Relaxed structures from a DFT study of cubic BN (F-43m) with Zn on 1.56% of the B sites (1.3×10²¹ cm⁻³); periodic array of neutral dopants, at the undoped r2SCAN lattice

They can include metastable forms, forms that only their symmetry keeps from distorting, and reference structures, such as a clean host or a free molecule. Many lattices were held, and may come from another functional.

A doped cell (63 B, 64 N and 1 Zn atoms, net moment 1 μB), relaxed in r2SCAN on the undoped crystal's lattice:
128
Lattice="0 7.2194 7.2194 7.2194 0 7.2194 7.2194 7.2194 0" pbc="T T T"
Zn 0 0 0
B 1.83 1.83 0.021
B 3.61 3.61 0
B 5.389 5.389 0.021
N 2.731 2.731 0.906
N 4.488 4.488 0.906
N 1.044 1.044 1.044
N 6.175 6.175 1.044
B 1.83 0.021 1.83
B 0.021 1.83 1.83
B 3.618 1.808 1.808
B 1.808 3.618 1.808
B 5.411 3.602 1.808
B 3.602 5.411 1.808
B 7.198 5.389 1.83
B 5.389 7.198 1.83
N 2.731 0.906 2.731
N 0.906 2.731 2.731
N 4.512 2.708 2.708
N 2.708 4.512 2.708
N 6.313 4.488 2.731
N 4.488 6.313 2.731
N 8.119 6.319 2.71
N 6.319 8.119 2.71
B 3.61 0 3.61
B 1.808 1.808 3.618
B 5.411 1.808 3.602
B 0 3.61 3.61
B 3.61 3.61 3.61
B 7.22 3.61 3.61
B 1.808 5.411 3.602
B 5.411 5.411 3.618
B 9.023 5.415 3.61
B 3.61 7.22 3.61
B 7.219 7.219 3.61
B 5.415 9.023 3.61
N 4.488 0.906 4.488
N 2.708 2.708 4.512
N 6.313 2.731 4.488
N 0.906 4.488 4.488
N 4.512 4.512 4.512
N 8.123 4.512 4.512
N 2.731 6.313 4.488
N 6.316 6.316 4.514
N 9.926 6.316 4.512
N 4.512 8.123 4.512
N 8.123 8.123 4.514
N 6.316 9.926 4.512
B 5.389 0.021 5.389
B 3.602 1.808 5.411
B 7.198 1.83 5.389
B 1.808 3.602 5.411
B 5.411 3.618 5.411
B 9.023 3.61 5.415
B 0.021 5.389 5.389
B 3.618 5.411 5.411
B 7.22 5.414 5.414
B 10.829 5.415 5.415
B 1.83 7.198 5.389
B 5.414 7.22 5.414
B 9.024 7.219 5.414
B 3.61 9.023 5.415
B 7.219 9.024 5.414
B 5.415 10.829 5.415
N 6.175 1.044 6.175
N 1.044 6.175 6.175
N 4.488 2.731 6.313
N 8.119 2.71 6.319
N 2.731 4.488 6.313
N 6.316 4.514 6.316
N 9.926 4.512 6.316
N 4.514 6.316 6.316
N 8.122 6.317 6.317
N 11.729 6.319 6.319
N 2.71 8.119 6.319
N 6.317 8.122 6.317
N 9.925 8.123 6.316
N 4.512 9.926 6.316
N 8.123 9.925 6.316
N 6.319 11.729 6.319
B 5.389 1.83 7.198
B 3.61 3.61 7.22
B 7.219 3.61 7.219
B 1.83 5.389 7.198
B 5.414 5.414 7.22
B 9.024 5.414 7.219
B 3.61 7.219 7.219
B 7.219 7.219 7.219
B 10.829 7.219 7.219
B 5.414 9.024 7.219
B 9.024 9.024 7.22
B 7.219 10.829 7.219
N 6.319 2.71 8.119
N 4.512 4.512 8.123
N 8.123 4.514 8.123
N 2.71 6.319 8.119
N 6.317 6.317 8.122
N 9.925 6.316 8.123
N 4.514 8.123 8.123
N 8.122 8.122 8.122
N 11.729 8.119 8.119
N 6.316 9.925 8.123
N 9.926 9.926 8.123
N 8.119 11.729 8.119
B 5.415 3.61 9.023
B 3.61 5.415 9.023
B 7.219 5.414 9.024
B 5.414 7.219 9.024
B 9.024 7.22 9.024
B 7.22 9.024 9.024
B 10.829 9.023 9.023
B 9.023 10.829 9.023
N 6.316 4.512 9.926
N 4.512 6.316 9.926
N 8.123 6.316 9.925
N 6.316 8.123 9.925
N 9.926 8.123 9.926
N 8.123 9.926 9.926
N 11.732 9.926 9.926
N 9.926 11.732 9.926
B 5.415 5.415 10.829
B 7.219 7.219 10.829
B 9.023 9.023 10.829
B 10.829 10.829 10.829
N 6.319 6.319 11.729
N 8.119 8.119 11.729
N 9.926 9.926 11.732
N 11.732 11.732 11.732
